DFT results

antifluorite K2S, uniaxial strain ε = +2% along [111] by WC -> volume per atom 33.0 Å³/atom; vs observed: unstrained K2S (Fm-3m): volume 33.65 Å³/atom (diffraction)